A 2D sheet of GeBi₂Te₄ (in-plane εxx = εyy = +6%) was studied in PBE (remark: doubtful), where its workfunction equals 4.92 eV.
Within PBEsol, FePd₂Ni₃ intermetallic [P4mm, no. 99] (at the lattice parameters of FeCo₂Ni₃) is found to have a magnetization M of 0.82 μ_B/atom.
Within MACE-MPA-0+D3(BJ) (machine-learned potential), BiSb₃Se₆ [Cm, no. 8] is found to have an isotropic shear modulus μ (Hill approximation) of 16.29 GPa and a Hill-averaged Young's modulus of 42.47 GPa.
Cd₂SSe [R3̄m, no. 166] (biaxially strained by -0.8% in the (0001) plane) was studied in PBE, where its volume equals 22.0 Å³/atom.
Ru₅Co₄Ni intermetallic [P4/mmm, no. 123] was studied in PBE, where its DOS near EF (about ±0.2 eV) equals 1.564 states/eV per atom, its spin polarization near the Fermi level equals -36.50 % and its largest local magnetic moment (spin contribution) equals 1.328 μB.
Within PBEsol, Sb₂GaP₃ [Imm2, no. 44] (remark: without LO-TO splitting) is found to have a highest optical phonon frequency at Γ of 310 cm⁻¹.
PTaO4 [Cmmm] (+3% uniaxial strain along [010], other dimensions held) was studied in HSE06, where its calculated band gap equals 0.00 eV.
Within PBEsol, Sn3GeO8 [Cmmm] (-1% uniaxial strain along [010]) is found to have a calculated direct band gap of 0.894 eV.
Within GW (G0W0@PBE), the scandium niobium oxide ScNbO₄ [P4̄m2, no. 115] (at 12 GPa) is found to have a calculated band gap of 2.93 eV. Measurements on ScNbO4 (monoclinic wolframite-type, P2/c) at ambient pressure find a band gap of 4.8 eV (powder, UV-vis diffuse reflectance).
Within PBEsol, the tungsten phosphide WP₂ [C2/m, no. 12] (-1.5% uniaxial strain parallel to [010]) is found to have a lattice parameter a of 8.472 Å, a unit-cell edge length b of 3.103 Å, a lattice parameter c of 7.482 Å, a calculated density of 9.508 g/cm³, an avg. NN distance rNN of 2.376 Å and a shortest bond length from P to its first coordination sphere of 2.185 Å. Measurements on WP2 (alpha, monoclinic OsGe2-type, C2/m) find a = 8.49, b = 3.162, c = 7.456 Å (single crystal, single-crystal X-ray diffraction, on the paper's own axes). Measurements on unstrained WP2 (α, C2/m) find a density of 9.3 g/cm³.
CoNiAl₂ intermetallic [P4/mmm, no. 123] was studied in PBE, where its lowest zone-centre optic mode frequency (negative when imaginary) equals 185.7 cm⁻¹.
Within r2SCAN, C15 ScAl2 [Fd-3m] (at 9 GPa) is found to have a DOS near EF (about ±0.2 eV) of 0.535 states/eV per atom.
Within PBE, a 2D sheet of molybdenum rhenium sulfide MoReS₄ (in-plane εxx = εyy = +1.6%) is found to have a calculated band gap of 0.00 eV.
Within PBEsol, the aluminum lutetium oxide AlLuO₃ [P3m1, no. 156] is found to have a lowest zone-centre optic mode frequency (negative when imaginary) of 128.1 cm⁻¹, an average high-frequency dielectric constant of 3.906, an orientationally averaged refractive index in the long-wavelength limit of 1.976 and a birefringence (ne − no) of -0.079. In the lab, AlLuO3 (Pnma) shows a refractive index of 1.94 (single crystal, at 365 nm, Ce-activated).
the hafnium titanium oxide HfTi₃O₈ [C2/m, no. 12] (+3% uniaxial strain parallel to [010]) was studied in PBEsol, where its first-shell Hf bond distance (max.) equals 2.075 Å and its mean transverse strain ε_trans equals -1.013 %.
CdZnSSe [P3m1] (+3.6% uniaxial strain along [0001], other dimensions held) was studied in PBEsol, where its orientationally averaged effective hole mass (harmonic average) equals 0.200 m₀, its E(ε) − E(0) equals 10.41 meV/atom and its uniaxial stress (+ tensile, − compressive) equals 4.051 GPa.
Cd₇SSe₂Te₄ [Cm, no. 8] (biaxially strained by +1.6% in the (001) plane) was studied in PBE, where its E(ε) − E(0) equals 1.898 meV/atom and its ⟨σ∥⟩ (tension positive) equals 0.639 GPa.
Within PBEsol, the hafnium tungsten vanadium silicide HfWV₂Si₄ [Pm, no. 6] is found to have a volume of 14.2 Å³/atom.
Within LDA, the tantalum titanium silicide TaTi₇Si₈ [Pmmm, no. 47] is found to have an E_f of -0.58 eV per atom.
In [Im3̄m, no. 229] was studied in PBEsol, where its volume equals 25.7 Å³/atom. Experimentally, In (I4/mmm) has a volume of 26.02 Å³/atom (diffraction).
Within PBEsol, In2GaAlO6 [R3] (+1.5% biaxial strain in the (11-20) plane) is found to have an effective mass of electrons of 0.21 m₀.
CoPt₅GeSi₅ [Pm, no. 6] was studied in PBE, where its calculated band gap equals 0.00 eV.
Within LDA, In₂TeSe [R3m, no. 160] is found to have an E_f of -0.36 eV per atom.
CaCoSi₂O₆ [C2/c, no. 15] (FM ordering) was studied in r2SCAN, where its magnetization M equals 0.30 μ_B/atom.
Within PET-MAD-S 1.6 (machine-learned potential), K₄Cl₃Br [R3̄m, no. 166] (biaxially strained by +1% in the (0001) plane) is found to have a volume of 32.6 Å³/atom.
Within r2SCAN, antifluorite Mg₂Ge (at the lattice parameters of Mg₂Si) is found to have an avg. NN distance rNN of 2.740 Å and an average distance from the Ge site to its 8 nearest neighbors of 2.740 Å.
CoCuIn₂ intermetallic [P6̄m2, no. 187] was studied in revPBE, where its magnetization M equals 0.21 μ_B/atom.
the hafnium zirconium oxide HfZrO₄ [Pmmn, no. 59] was studied in r2SCAN+rVV10, where its volume equals 11.1 Å³/atom.
epsilon-CoSi (+1% uniaxial strain parallel to [001]) was studied in PBE (remark: without LO-TO splitting), where its highest optical phonon frequency at Γ equals 423 cm⁻¹. Measurements on unstrained CoSi (B20 cubic, P213) find a highest zone-centre phonon of 423.4 cm⁻¹ (single crystal, 40 K, inelastic neutron scattering).
the magnesium mercury telluride MgHgTe₁₀ [C2/m, no. 12] was studied in LDA, where its calculated band gap equals 0.00 eV.
Within Stillinger-Weber (force field), HgZn3S4 [P3m1] is found to have a volume of 21.1 Å³/atom.
Within r2SCAN, the sodium lithium bismuth sulfide NaLi₂Bi₃S₆ [C2/m, no. 12] (biaxially strained by +3% in the (010) plane) is found to have an E(ε) − E(0) of 10.50 meV/atom and a ⟨σ∥⟩ (tension positive) of 2.389 GPa.